Simulation summary

HISS gives a neutral vacant tellurium site (site 2 of 3) in MgHg3Te4 (space group Pmn21, no. 31) (32-atom cell) a calculated maximum bandgap in the neighbourhood of the Fermi energy of 1.523 eV and a calculated energy of the lowest unoccupied state relative to the highest occupied state of 1.523 eV.
r2SCAN+rVV10 gives zinc replacing mercury in HgCN2 (space group P21/c, no. 14) (1 in 8) a calculated maximum bandgap in the neighbourhood of the Fermi energy of 2.241 eV and a calculated energy of the lowest unoccupied state relative to the highest occupied state of 2.241 eV.
HSE06 hybrid DFT predicts that a neutral vacant oxygen site (site 3 of 3) in Rb4K2Fe2O5 (space group Cm, no. 8) (26-atom cell) has a calculated maximum bandgap in the neighbourhood of the Fermi energy of 1.658 eV, a calculated energy of the lowest unoccupied state relative to the highest occupied state of 0.314 eV, a net spin magnetisation per cell of 2 Bohr magnetons and a max. atomic spin moment ms of 3.380 Bohr magnetons.
When SiO2 (amorphous) is measured, the band gap is 8.9 eV (approximate). DD-r2SCANH predicts that keatite (SiO2) (space group P43212, no. 96) has a calculated maximum bandgap in the neighbourhood of the Fermi energy of 10.46 eV and a calculated energy of the lowest unoccupied state relative to the highest occupied state of 10.46 eV.
HSE06 hybrid DFT gives Ba8Mg4AsO11 (space group C2, no. 5) (remark: doubtful: the run may have ended in a false, metastable or unconverged electronic or spin state) a calculated maximum bandgap in the neighbourhood of the Fermi energy of 2.039 eV and a max. atomic spin moment ms of 0.000 Bohr magnetons.
HSE06 hybrid DFT predicts that a neutral vacant oxygen site (site 1 of 8) in HfSn2GeO8 (space group Cm, no. 8) (36-atom cell) has a calculated maximum bandgap in the neighbourhood of the Fermi energy of 3.575 eV and a calculated energy of the lowest unoccupied state relative to the highest occupied state of 3.575 eV.
HISS predicts that a neutral vacant tin site in Si3Ge2Sn (space group I-4m2, no. 119) (30-atom cell) has a calculated maximum bandgap in the neighbourhood of the Fermi energy of 0.303 eV and a calculated energy of the lowest unoccupied state relative to the highest occupied state of 0.303 eV.
HSE06 hybrid DFT predicts that a neutral interstitial hydrogen atom in In5AlAs3Sb3 (space group Pm, no. 6) (24-atom cell) has a calculated maximum bandgap in the neighbourhood of the Fermi energy of 0.511 eV and a calculated energy of the lowest unoccupied state relative to the highest occupied state of 0.000 eV.
In experiments on BaMgF4 (Cmc21), the optical gap is 9.5 eV (absorption onset from transmission and excitation spectra). HSE06 hybrid DFT gives BaMgF4 (space group Cmc21, no. 36) a calculated maximum bandgap in the neighbourhood of the Fermi energy of 9.159 eV and a calculated energy of the lowest unoccupied state relative to the highest occupied state of 9.159 eV.
r2SCAN meta-GGA gives SnHg3S4 (space group I-42m, no. 121) a calculated maximum bandgap in the neighbourhood of the Fermi energy of 0.709 eV and a calculated energy of the lowest unoccupied state relative to the highest occupied state of 0.709 eV.
r2SCAN meta-GGA predicts that nitrogen replacing sulfur in a sheet of Ga2SeS (1 in 8) has a calculated maximum bandgap in the neighbourhood of the Fermi energy of 1.621 eV and a calculated energy of the lowest unoccupied state relative to the highest occupied state of 0.468 eV.
HISS predicts that a neutral I vacancy (site 1 of 2) in Sc7NiI12 (space group R-3) (40-atom cell) (remark: doubtful) has a calculated maximum bandgap in the neighbourhood of the Fermi energy of 0.924 eV and a calculated energy of the lowest unoccupied state relative to the highest occupied state of 0.924 eV.
rSCAN gives a neutral Cr vacancy (site 2 of 2) in ScCr2AlS6 (space group R3) (30-atom cell) a calculated maximum bandgap in the neighbourhood of the Fermi energy of 0.597 eV and a calculated energy of the lowest unoccupied state relative to the highest occupied state of 0.000 eV.
HSE06 hybrid DFT predicts that tin replacing silicon in AlSiCN (space group P3m1, no. 156) (1 in 18) has a calculated maximum bandgap in the neighbourhood of the Fermi energy of 4.265 eV and a calculated energy of the lowest unoccupied state relative to the highest occupied state of 4.265 eV.
HSE06 hybrid DFT gives Pb substituting for Ga in Ga4NPAs2 (space group I-42m) (1 in 16) a calculated maximum bandgap in the neighbourhood of the Fermi energy of 0.462 eV and a calculated energy of the lowest unoccupied state relative to the highest occupied state of 0.000 eV.
HISS gives potassium replacing strontium (site 3 of 3) in Sr3Sc4O9 (space group R3, no. 146) (1 in 6) (remark: doubtful) a calculated maximum bandgap in the neighbourhood of the Fermi energy of 4.188 eV, a calculated energy of the lowest unoccupied state relative to the highest occupied state of 0.049 eV, a net spin magnetisation per cell of 1 Bohr magnetons and a max. atomic spin moment ms of 0.349 Bohr magnetons.
r2SCAN meta-GGA gives antimony replacing tellurium (site 2 of 5) in Pb5Cd2Se2Te5 (space group Cm, no. 8) (1 in 15) a calculated maximum bandgap in the neighbourhood of the Fermi energy of 0.312 eV and a calculated energy of the lowest unoccupied state relative to the highest occupied state of 0.000 eV.
In the lab, undoped Zn2SiO4 (willemite, R-3) shows a band gap of 5.4 eV. HSE06 hybrid DFT gives selenium replacing oxygen (site 1 of 4) in Zn2SiO4-V (space group Imma, no. 74) (1 in 16) a calculated maximum bandgap in the neighbourhood of the Fermi energy of 2.665 eV and a calculated energy of the lowest unoccupied state relative to the highest occupied state of 2.665 eV.
HSE06 hybrid DFT gives tin replacing tantalum in LaTaO4 (space group Cmc21, no. 36) (1 in 4) a calculated maximum bandgap in the neighbourhood of the Fermi energy of 3.037 eV, a calculated energy of the lowest unoccupied state relative to the highest occupied state of 2.163 eV, a net spin magnetisation per cell of 1 Bohr magnetons and a max. atomic spin moment ms of 0.770 Bohr magnetons.
HSE06 hybrid DFT predicts that a neutral Ni vacancy in NiZrF6 (space group R-3) (32-atom cell) (remark: doubtful: the run may have ended in a false, metastable or unconverged electronic or spin state) has a calculated maximum bandgap in the neighbourhood of the Fermi energy of 3.234 eV, a net spin magnetisation per cell of 4 Bohr magnetons and a max. atomic spin moment ms of 1.329 Bohr magnetons.
HSE06 hybrid DFT gives Cs2ZrO3 (space group Cmcm, no. 63) a calculated maximum bandgap in the neighbourhood of the Fermi energy of 5.415 eV and a calculated energy of the lowest unoccupied state relative to the highest occupied state of 5.415 eV.
DSH predicts that a neutral O vacancy in Ba2ScBiO6 (space group Fm-3m) (30-atom cell) has a calculated maximum bandgap in the neighbourhood of the Fermi energy of 3.744 eV and a calculated energy of the lowest unoccupied state relative to the highest occupied state of 3.744 eV.
When undoped CuBS2 (I-42d) is measured, the band gap is 3.61 eV (powder, UV-Vis diffuse reflectance). revPBE0 gives molybdenum replacing copper in chalcopyrite CuBS2 (1 in 10) (remark: doubtful: the run may have ended in a false, metastable or unconverged electronic or spin state) a calculated maximum bandgap in the neighbourhood of the Fermi energy of 1.010 eV and a calculated energy of the lowest unoccupied state relative to the highest occupied state of 0.000 eV.
DD-RSH-CAM predicts that InCrBF6 (space group P1) has a calculated maximum bandgap in the neighbourhood of the Fermi energy of 6.074 eV, a calculated energy of the lowest unoccupied state relative to the highest occupied state of 6.074 eV and a max. atomic spin moment ms of 3.764 Bohr magnetons.
In the lab, undoped YCuO2 (phase not stated) shows an optical gap of 3.5 eV. r2SCAN meta-GGA gives erbium replacing yttrium in 2H-YCuO2 (space group P63/mmc, no. 194) (1 in 8) (remark: doubtful) a calculated maximum bandgap in the neighbourhood of the Fermi energy of 1.962 eV.
HSE06 hybrid DFT gives arsenic replacing sulfur in CoAl2S4 (space group I41/amd, no. 141) (1 in 16) (remark: not the ground state) a calculated maximum bandgap in the neighbourhood of the Fermi energy of 0.609 eV, a calculated energy of the lowest unoccupied state relative to the highest occupied state of 0.000 eV, a net spin magnetisation per cell of 11 Bohr magnetons and a max. atomic spin moment ms of 2.566 Bohr magnetons.
GW (G0W0 from r2SCAN) gives sulfur replacing oxygen (site 4 of 4) in barytocalcite BaCaC2O6 (1 in 24) a calculated maximum bandgap in the neighbourhood of the Fermi energy of 7.184 eV and a calculated energy of the lowest unoccupied state relative to the highest occupied state of 7.184 eV.
r2SCAN+rVV10 predicts that Co2Ge3O8 (space group C2/m, no. 12) has a calculated maximum bandgap in the neighbourhood of the Fermi energy of 1.578 eV and a calculated energy of the lowest unoccupied state relative to the highest occupied state of 1.578 eV.
Hartree-Fock predicts that Tl5Se2I (space group I4/mcm, no. 140) has a calculated maximum bandgap in the neighbourhood of the Fermi energy of 5.608 eV and a calculated energy of the lowest unoccupied state relative to the highest occupied state of 5.608 eV.
AM05+U gives Sn substituting for Ta in NiTa2O6 (space group P42/mnm) (1 in 8) a calculated maximum bandgap in the neighbourhood of the Fermi energy of 1.741 eV and a calculated energy of the lowest unoccupied state relative to the highest occupied state of 0.000 eV.
HSE06 hybrid DFT gives germanium replacing indium (site 1 of 2) in CsInBr3 (space group R-3, no. 148) (1 in 6) (remark: doubtful) a calculated maximum bandgap in the neighbourhood of the Fermi energy of 0.653 eV and a net spin magnetisation per cell of 1 Bohr magnetons.
r2SCAN-L gives a neutral vacant yttrium site in YSO (space group Cmce, no. 64) (36-atom cell) a calculated maximum bandgap in the neighbourhood of the Fermi energy of 1.598 eV and a calculated energy of the lowest unoccupied state relative to the highest occupied state of 0.000 eV.